crystal & space group & system & expt. & method & remark & magnetic moment [μB per atom] \\
\hline
LaSm$_{3}$N$_{4}$ & Pm$\bar{3}$m, cubic & -1.2% uniaxial strain along [110] & - & GGA-PBEsol & - & 1.88 \\
CuCoCl$_{3}$ & Cmc2$_{1}$, orthorhombic & - & - & HSE06+D3(BJ) & - & 0.60 \\
RuNi2Pt2Pd & P4/mmm & -2% biaxial strain in the (001) plane & - & HSE & - & 0.53 \\
Fe$_{2}$Pt & C2/m, monoclinic & at 3 GPa & - & r²SCAN & - & 2.04 \\
FePd$_{2}$Pt$_{5}$ & I4/mmm, tetragonal & at 1.5 GPa & - & GGA-PBEsol & - & 0.62 \\
C12H11Cl3CoN6 & P-1 & - & - & RS-DDH & - & 0.09 \\
GdCuSTe & R$\bar{3}$m, rhombohedral & +0.5% uniaxial strain along [0001] & - & GGA-PBEsol & - & 1.75 \\
WV$_{2}$O$_{6}$ & C2, monoclinic & spins alternating (110) planes & - & GGA-PBEsol & - & 0.00 \\
LaMnTiPb$_{2}$ & I$\bar{4}$m2, tetragonal & - & - & r²SCAN & not the ground state; doubtful & 0.44 \\
L21 FeCo$_{2}$Ge & - & -2% biaxial strain in the (110) plane & unstrained FeCo2Ge (Fm-3m): net moment 1.44 μB/atom & r²SCAN & - & 1.50 \\
Ba$_{2}$PrRuO$_{6}$ & P4/mmm, tetragonal & - & - & PBEsol+SOC & - & 0.25 \\
W$_{2}$VSnS$_{8}$ & P3m1, trigonal & - & - & rev-vdW-DF2 & - & 0.08 \\
CaCuCl$_{6}$ & R$\bar{3}$, rhombohedral & - & - & GAM & - & 0.17 \\
TlCrF6 & R-3 & -0.75% biaxial strain in the (0001) plane & - & r2SCAN+rVV10 & - & 0.38 \\
LaFeAl$_{2}$O$_{6}$ & P4/mmm, tetragonal & - & - & r²SCAN & not the ground state & 0.50 \\
Mn$_{2}$PtCu$_{8}$ & C2/m, monoclinic & - & - & DFT-LDA & not the ground state & 0.69 \\
NiAgF$_{4}$ & C2/m, monoclinic & on the lattice of PdAgF4 & - & vdW-DF-C09 & - & 0.16 \\
Hf$_{3}$TaMn$_{4}$ & P4/mmm, tetragonal & - & - & TM & - & 0.23 \\
MnRhCoGe & F$\bar{4}$3m, cubic & - & saturation moment per atom 1.225 μB (LiMgPdSn-type (Y-type) cubic Heusler, 5 K, vibrating sample magnetometry up to 50 kOe) & AM05 & - & 1.25 \\
Ce$_{2}$GeCl$_{2}$ & P$\bar{3}$m1, trigonal & at 8 GPa & - & r2SCAN+D3(BJ) & - & 0.36 \\
LiNdSe$_{2}$ & R$\bar{3}$m, rhombohedral & - & - & LDA+U+SOC & - & 0.73 \\
Fe$_{2}$CuCo$_{2}$NiGa$_{2}$ & P$\bar{4}$m2, tetragonal & - & - & vdW-DF-cx & - & 0.90 \\
Sr$_{3}$Cr$_{2}$O$_{8}$ & R$\bar{3}$m, rhombohedral & +1.5% uniaxial strain along [0001], other dimensions held & unstrained Sr3Cr2O8 (monoclinic, orbitally ordered, C2/c): saturation moment per atom 0.1515 μB (single crystal, in a saturating field, 1.5 K, pulsed high-field magnetisation) & r²SCAN & - & 0.15 \\
Ru$_{5}$Co$_{3}$ & Im$\bar{3}$m, cubic & - & - & HISS & doubtful & 2.16 \\